DFT results

PBEsol predicts that WNi2 in Cmcm (remark: without LO-TO splitting) has a maximum zone-center phonon frequency (no LO-TO splitting) of 277 cm⁻¹.
r²SCAN gives TaW in P21/m a density of states N(E) averaged over approximately EF ± 0.2 eV of 0.773 states/eV per atom, an average Fermi velocity of 5.390 10⁵ m/s, a direction-averaged Drude plasma frequency of 7.373 eV and an orientation-averaged ρλ product of 6.872 10⁻¹⁶ Ω m².
HSE06 predicts that Mo2B in P-31m has a heat of formation of -0.13 eV atom⁻¹. As measured, Mo2B (tetragonal, I4/mcm) has a formation enthalpy of -106.8 kJ/mol.
r²SCAN gives La3YSb2Se2 in Pm an average nearest-neighbor distance around La (CN = 6) of 3.152 Å and an average nearest-neighbor distance around Y (CN = 6) of 3.061 Å.
r2SCAN-L gives YSc3In2N6 in P3m1 a mh* (harmonic average over directions) of 0.449 m_0.
PET-MAD-S 1.6 (machine-learned potential) predicts that Ti2AgGa in Fm-3m has a heat of formation of -0.11 eV atom⁻¹.
PBEsol predicts that Nb8In in Fmmm has an elastic-constant Debye temperature TD of 317.4 K.
HSE06+D3 gives ordered In0.5Ga0.5Se in P3m1 (external pressure of 1 GPa) a relative volume variation of -4.003 %.
r²SCAN gives Zr3PtCu2Al3 in P-62m a theoretical density of 7.375 g/cm^3, an average nearest-neighbour interatomic distance of 2.615 Å, a lattice parameter along the a axis of 6.595 Å, a cell length c of 4.046 Å and a mean bond length between the Pt site and its 9 nearest neighbours of 2.665 Å.
r2SCAN+SOC predicts that Nb3RuMo4 in P4/mmm has a cell volume per atom of 16.2 A^3/atom.
r²SCAN predicts that Cu2PtNi in Pmmm (remark: without LO-TO splitting) has a maximum zone-center phonon frequency (no LO-TO splitting) of 254 cm⁻¹.
mBJ gives ordered ZnS0.25Se0.75 in P-43m a theoretical smallest valence-to-conduction band gap at the same k-point of 2.954 eV.
LDA gives NaCa2AsO in P4/mmm a theoretical electronic band gap of 0.81 eV.
HSE06 predicts that Zn3AsCl2I in Pm (using the Zn3PCl2I cell parameters) has a theoretical electronic band gap of 2.21 eV.
r2SCAN+SOC gives Li2Ga in Cmcm ([010] axis strained uniaxially by +1%) a density of states N(E) averaged over approximately EF ± 0.2 eV of 0.216 states/eV per atom, a strain energy of 0.262 meV per atom and a σ (uniaxial, tension positive) of 0.503 GPa.
PET-OMat-S (machine-learned potential) predicts that BaZnInSn in R3m has an elastic modulus C44 of 22.49 GPa, a Poisson's ratio (Voigt–Reuss–Hill average) of 0.283, a polycrystalline longitudinal sound velocity of 3.002 km/s, an aggregate shear-wave velocity VS of 1.653 km/s and an elastic-constant Debye temperature TD of 174.5 K.
r²SCAN predicts that Bi2O2Se (bismuth oxyselenide) in I4/mmm (shear strain of +4.5% between the [001] and [110] directions) (remark: without LO-TO splitting) has a maximum zone-center phonon frequency (no LO-TO splitting) of 437 cm⁻¹.
optB88-vdW gives PdSe2 (palladium diselenide) in P21/c ((001) plane strained biaxially by -2%) a strain energy of 2.509 meV per atom and a direction-averaged in-plane stress σip (positive for tension) of -0.957 GPa.
HSE06 gives InGaAlAs3 in Cc a theoretical electronic band gap of 1.46 eV.
HSE06+BSE predicts that ordered Sr0.5Ca0.5SO4 in P-3m1 has a binding energy of the first direct exciton of 1.148 eV and a BSE refractive index at 589 nm of 1.649.
MACE-MPA-0 (machine-learned potential) gives ordered AlAs0.6P0.4 in R3m a frequency of the lowest Γ-point optical mode (negative values denote imaginary frequencies) of 55.87 cm⁻¹.
rVV10 gives Sr2Zn3NiSi4N2 in C222 (remark: doubtful: it includes the strain energy of another functional's geometry) a mixing energy relative to SrNi2Si2N and SrZn2Si2N in the I4/mmm structure of -6.953 meV per atom.
r²SCAN predicts that ordered Mg0.2Hg0.4Cd0.4S in Imm2 (remark: without LO-TO splitting) has a maximum zone-center phonon frequency (no LO-TO splitting) of 353 cm⁻¹.
BEEF-vdW predicts that Bi5SbAs3Se3 in Cm (remark: doubtful: it includes the strain energy of another functional's geometry) has a heat of formation of -0.03 eV atom⁻¹.
r2SCAN+D3(BJ)-ATM predicts that Rb2KTeH in P4/mmm ([100] axis strained uniaxially by +2%) has a strain energy of 1.395 meV per atom and a σ (uniaxial, tension positive) of 0.666 GPa.
N12 gives KInO2 in P63/mmc (-1% biaxial strain in the (11-20) plane) a cell volume per atom of 14.2 A^3/atom.
PET-OMat-S (machine-learned potential) gives MgO in P63mc (on the lattice of ZnO) (remark: without LO-TO splitting) a maximum zone-center phonon frequency (no LO-TO splitting) of 644 cm⁻¹. In the lab, unstrained MgO (rocksalt, Fm-3m) shows a highest zone-centre phonon of 396 cm⁻¹ (single crystal, 300 K, infrared spectroscopic ellipsometry).
r²SCAN predicts that K2PbSeSO8 in R3m has a heat of formation of -1.60 eV atom⁻¹.
PBEsol+D3 predicts that ordered CaCd0.5Zn1.5Te3 in P3m1 has a heat of formation of -0.61 eV atom⁻¹.
HSE06 gives LaGaOTe2 in Pca21 (using the LaGaOSe2 cell parameters) a theoretical smallest valence-to-conduction band gap at the same k-point of 0.586 eV.
PBEsol predicts that ordered Cu5Sn0.5Ge0.5 in C2/m (external pressure of 1.5 GPa) has a cell volume per atom of 12.3 A^3/atom.
PBEsol+SOC predicts that MgYAu2 in P63/mmc has a density of states N(E) averaged over approximately EF ± 0.2 eV of 0.629 states/eV per atom.